First-principles data

We ran r²SCAN on Sm2O3 (C2/m) and found that its maximum zone-center phonon frequency without the nonanalytic correction is 589 1/cm, its Raman scattering efficiency of the strongest peak in the 120–400 cm⁻¹ range is 46.5 10⁻⁹ per cm and steradian, its area of the most intense Raman band in the 120–400 cm⁻¹ range as a percentage of the full-spectrum area is 10 % and its total Raman efficiency S_tot in the 120–400 cm⁻¹ window without LO lines is 157.8 10⁻⁹ per cm and steradian. Experiment gives Sm2O3 (Ia-3) a highest zone-centre phonon of 554 cm⁻¹ (powder, Raman).
When Ti5O2 (C2/c) is calculated with r2SCAN+rVV10, the magnetization M is 0.00 μB per atom.